First-principles data

Compound	Symmetry	Case	measured	Functional	Remark	Result
Sn₃STe₂	No. 164	-2% uniaxial strain along [0001]	-	DFT-PBE	without LO-TO splitting	highest phonon wavenumber at q = 0 (without LO–TO splitting) 174 cm⁻¹
L21 VMn₂Si	-	-	-	DFT (r2SCAN)	doubtful	magnetic moment 1.18 μB/atom
Y2Sc2InN5	I4/mmm	-2.4% biaxial strain in the (001) plane	-	DFT-PBEsol	-	a-axis lattice constant 3.245 Å; cell parameter along the c axis 23.55 Å; density 6.061 g cm⁻³; average distance from each atom to its closest neighbor 2.284 Å; minimum distance from Y to its nearest neighbors 2.295 Å; longest Y–X distance (X = first-shell neighbor) 2.551 Å
HfZrO4	P-4m2	+1% biaxial strain in the (110) plane	-	MACE-MPA-0 (machine-learned potential)	-	strain energy per atom 2.707 meV atom⁻¹; ⟨σ∥⟩ (tension positive) 3.661 GPa
tetragonal scheelite BiVO4	I41/a	-	a = 5.147, c = 11.722 Å (tetragonal scheelite type); BiVO4 (pucherite, Pbcn): density = 6.69 g/cm³	DFT-PBE	-	a-axis lattice constant 5.170 Å; cell parameter along the c axis 11.77 Å; density 6.837 g cm⁻³; average distance from each atom to its closest neighbor 1.859 Å
GaBAs₂	No. 115	-	-	PET-OMAD-S (machine-learned potential)	-	K0 92 GPa
LaRh₂InSb	No. 107	-	-	DFT-PBE	-	formation energy -0.59 eV/atom
SnSiC2	P3m1	P3m1 order with 38% unlike pairs	-	PBEsol+D3	doubtful: it includes the strain energy of another functional's geometry	formation energy 0.40 eV/atom
B20 cobalt monosilicide	-	+3% shear strain between [001] and [110]	-	MACE-MPA-0+D3(BJ) (machine-learned potential)	-	softest optical mode frequency at q = 0 (negative if unstable) 196.4 cm⁻¹
LiFeS₂O₈	No. 12	at 2 GPa	LiFeS2O8 (P21/c) at ambient pressure: ordered moment = 4.33 μB (for Fe, 1.85 K, neutron powder diffraction)	PBE+U	-	maximum local spin moment 4.254 μ_B
silver niobium oxide (AgNbO₃)	No. 127	-	AgNbO3 (Pbcm): volume = 12.15 Å³/atom (292 K, diffraction)	DFT (r2SCAN)	-	volume per atom 12.1 Å³ per atom
MoV3O8	Cm	-	-	DFT (LDA)	-	formation energy -2.56 eV/atom
KLaRuO₄	No. 107	+4.5% biaxial strain in the (001) plane	-	DFT-PBE	-	total DOS at the Fermi energy 1.207 states/eV per atom; ⟨σ∥⟩ (tension positive) 8.263 GPa
WMoS2Se2	P-6m2	-1% uniaxial strain along [1-100]	WMoS2Se2 (alloy, P63/mmc): optical gap = 1.74 eV (nanostructure, UV-Vis absorbance)	DFT (LDA)	-	calculated Eg^dir 0.922 eV
HfZrSnS₆	No. 156	-	-	PBE+D3(BJ)	-	calculated Eg^dir 1.534 eV
rock-salt SiC	Fm-3m	+1% biaxial strain in the (001) plane	unstrained SiC (R3m): volume = 10.33 Å³/atom (diffraction)	DFT-PBEsol	-	volume per atom 8.3 Å³ per atom
Pb2ZrTiO6	Pmm2	+2.25% biaxial strain in the (010) plane	-	DFT (LDA)	-	strain energy per atom 8.442 meV atom⁻¹; ⟨σ∥⟩ (tension positive) 4.245 GPa
Li₂TaNbO₆	No. 5	+2.4% uniaxial strain along [010]	-	DFT-PBEsol	-	hole effective mass (harmonic mean over directions) 1.450 m0; strain energy per atom 3.166 meV atom⁻¹; uniaxial normal stress (compression negative) 3.960 GPa
Ba₂Mn₂OSe₂F₂	No. 139	spins alternating (101) planes	-	DFT-PBEsol	-	volume per atom 19.1 Å³ per atom
Pb₃C₂Ge	No. 36	at 2 GPa	-	DFT-PBEsol	-	a-axis lattice constant 3.600 Å; cell parameter along the b axis 23.84 Å; cell parameter along the c axis 5.917 Å; density 9.393 g cm⁻³; average distance from each atom to its closest neighbor 2.346 Å; minimum distance from C to its nearest neighbors 2.241 Å
TaSiCSn	Pmm2	-0.5% uniaxial strain along [001]	-	DFT (r2SCAN)	-	density of electronic states g(E) within roughly 0.2 eV on either side of the Fermi level 0.582 states/eV per atom
zincblende beryllium telluride	-	-	density = 5.09 g/cm³, a = 5.626 Å (sphalerite, 298 K)	DFT (r2SCAN)	-	density 4.998 g cm⁻³; average distance from each atom to its closest neighbor 2.452 Å; a-axis lattice constant 5.663 Å; average distance from the Be site to its 4 nearest neighbors 2.452 Å
rock-salt SnSe	Fm-3m	+1.5% uniaxial strain along [001]	-	DFT (LDA)	-	strain energy per atom 2.779 meV atom⁻¹; uniaxial normal stress (compression negative) 2.169 GPa
Li₃Al₂Bi₂	No. 12	+1% biaxial strain in the (010) plane	-	DFT-PBE	-	density of electronic states g(E) within roughly 0.2 eV on either side of the Fermi level 0.229 states/eV per atom